Calculated properties

DFT-HSE06 gives chalcopyrite BeSiAs2 a calculated direct band gap of 1.64 eV and a calculated Eg^SOC of 1.54 eV.

DFT-HSE06 gives hexagonal ordered W0.75Mo0.25Se2 (space group P-6m2, #187) a calculated direct band gap of 1.64 eV.

DFT-HSE06 gives monoclinic Cu2SiSe3 (space group Cc, #9) a calculated direct band gap of 1.42 eV.

DFT-HSE06 predicts that orthorhombic NaCu2NbS4 (space group Ama2, #40) has a calculated direct band gap of 2.72 eV.

DFT-HSE06 gives rhombohedral V3MoO6 (space group R3, #146) a calculated direct band gap of 1.81 eV.

DFT-HSE06 gives rhombohedral Zn3InAlSe6 (space group R3, #146) a calculated direct band gap of 2.35 eV and a calculated Eg^SOC of 2.26 eV.

DFT-r2SCAN gives orthorhombic TiGeO4 (space group Cmmm, #65) a calculated direct band gap of 1.71 eV.

DFT-HSE06 predicts that rhombohedral SrPt(BO3)2 (space group R-3, #148) has a calculated direct band gap of 4.23 eV.

HSE06+D3 predicts that trigonal Bi4MgTe7 (space group P-3m1, #164) has a calculated direct band gap of 0.77 eV, a density of 7.80 g cm⁻³ and an energy relative to competing phases of 4 meV/atom.

DFT-HSE06 predicts that rhombohedral YBiO3 (space group R3c, #161) has a calculated direct band gap of 4.46 eV and a calculated Eg^SOC of 3.72 eV. Measurements on YBiO3 (defective fluorite-type cubic, Fm-3m) find a smallest direct gap of 3.6 eV (film, spectroscopic ellipsometry and optical transmission).

r2SCANh predicts that monoclinic Rb2W2O7 (space group P21/c, #14) has a calculated direct band gap of 4.36 eV, a calculated Eg^SOC of 3.77 eV, a density of 6.38 g cm⁻³ and an energy relative to competing phases of -20 meV/atom.

DFT-HSE06 predicts that Tl2Ca3I8 (space group R-3m) has a calculated direct band gap of 4.39 eV and a calculated Eg^SOC of 3.75 eV.

DFT-HSE06 predicts that DySCl (space group P21/c) (remark: 4f levels left out) has a calculated direct band gap of 3.77 eV.

DFT-HSE06 gives monoclinic SrW2O6 (space group C2/m, #12) a calculated direct band gap of 2.62 eV, a calculated Eg^SOC of 2.55 eV, a density of 7.27 g cm⁻³ and an energy relative to competing phases of 50 meV/atom.

DFT-HSE06 gives monoclinic Cu2SnSe2S (space group Cc, #9) a calculated direct band gap of 0.43 eV, a calculated Eg^SOC of 0.40 eV, a density of 5.37 g cm⁻³ and an energy relative to competing phases of 14 meV/atom.

DFT-HSE06 gives monoclinic KV3O7 (space group C2/m, #12) a calculated direct band gap of 1.91 eV.

DFT-HSE06 predicts that orthorhombic Ba3ZrF10 (space group Cmcm, #63) has a calculated direct band gap of 8.28 eV.

DFT-HSE06 gives ferroelectric BaAl2O4 a calculated direct band gap of 5.90 eV. When it is measured, the optical gap is 6.5 eV (roughly, at 10 K, by ultraviolet excitation spectroscopy, on a powder).

DFT-HSE06 predicts that Tm2SiO5 (space group P21/c) (remark: 4f levels left out) has a calculated direct band gap of 6.79 eV and a calculated Eg^SOC of 6.50 eV.

DFT-HSE06 predicts that tetragonal Ag2ZnSiTe4 (space group I-4, #82) has a calculated direct band gap of 1.56 eV.

r2SCAN+rVV10 predicts that hexagonal Sr(SH)Br (space group P63mc, #186) has a calculated direct band gap of 4.32 eV.

DFT-HSE06 gives orthorhombic K2CuP (space group Cmcm, #63) a calculated direct band gap of 2.01 eV.

DFT-HSE06 predicts that cubic Hg3Te2Br2 (space group I213, #199) has a calculated direct band gap of 2.66 eV. Measurements on Hg3Te2Br2 (I213) find a band gap of 2.7 eV (cubic).

DFT-HSE06 gives Ag2TeI4 (space group I4/m) a calculated direct band gap of 2.37 eV.